DFT results

LaOs4Sb12 in Im-3 | r2SCAN | magnetic moment: 0.00 μ_B/atom
alpha-diiron trioxide | HSE06+D3 (remark: in its own antiferromagnetic order) | magnetic moment: 0.00 μ_B/atom [measured: saturation moment per atom 0.002 μB (α (hematite), in a saturating field, along perpendicular to [111], weak ferromagnetic moment of canted antiferromagnet)]
cubic Cs₂KMnF₆ in Fm3̄m, No. 225 | r2SCAN+U | magnetic moment: 0.40 μ_B/atom
CeS in Fm-3m | vdW-DF3-opt2 | magnetic moment: 0.00 μ_B/atom
L12 ScPt3 in Pm-3m | HSE06 | magnetic moment: 0.07 μ_B/atom
C15 ZrCr₂ | r2SCAN (remark: in its own antiferromagnetic order) | magnetic moment: 0.00 μ_B/atom
spinel cobalt(II,III) sulfide | vdW-DF2 (remark: in its own antiferromagnetic order) | magnetic moment: 0.00 μ_B/atom
alpha-VIr in Cmmm | r2SCAN+D4 | magnetic moment: 0.00 μ_B/atom
CrCl2 in Pnnm | optB88-vdW (remark: in its own antiferromagnetic order) | magnetic moment: 0.00 μ_B/atom
tetragonal Sr₂CuO₂Br₂ in I4/mmm, No. 139 | PBE+D3 | magnetic moment: 0.00 μ_B/atom
face-centered cubic strontium | vdW-DF-cx | magnetic moment: 0.00 μ_B/atom
wolframite-type manganese(II) molybdate | revPBE+D3 (remark: D3 may have made this false; in its own antiferromagnetic order) | magnetic moment: 0.00 μ_B/atom
kosmochlor (NaCrSi₂O₆) | r2SCAN+U | magnetic moment: 0.30 μ_B/atom
monoclinic copper monoxide in C2/c, No. 15 | optB88-vdW | magnetic moment: 0.00 μ_B/atom
tetragonal europium diselenide (EuSe₂) in I4/mcm, No. 140 | revPBE+D3 (remark: in its own antiferromagnetic order) | magnetic moment: 0.00 μ_B/atom [measured: saturation moment per atom 2.333 μB (tetragonal, single crystal, in a saturating field, 2 K, isothermal magnetisation)]
spinel iron(II) orthogermanate | r2SCAN+D3 (remark: D3 may have made this false) | magnetic moment: 1.14 μ_B/atom
hcp holmium | r2SCAN (remark: 4f moments left out) | magnetic moment: 0.60 μ_B/atom [measured: saturation moment per atom 10.34 μB (hcp, 0 K)]
EuCdGeS4 in Ama2 | r2SCANh (remark: in its own antiferromagnetic order) | magnetic moment: 0.00 μ_B/atom
BaV6O11 in P63/mmc | LDA | magnetic moment: 0.29 μ_B/atom
GaV4S8 in F-43m | HSE06 | magnetic moment: 0.54 μ_B/atom [measured: saturation moment per atom 0.062 μB]
hexagonal CeCo₃B₂ in P6/mmm, No. 191 | r2SCAN+rVV10 | magnetic moment: 0.00 μ_B/atom
Na2Ti2Sb2O in I4/mmm | LDA | magnetic moment: 0.00 μ_B/atom
zircon-type ytterbium(III) phosphate | revPBE | magnetic moment: 0.17 μ_B/atom
monoclinic CuCd(SeO₃)₂ in P2₁/c, No. 14 | revPBE (remark: it relaxed far from the starting structure; in its own antiferromagnetic order) | magnetic moment: 0.00 μ_B/atom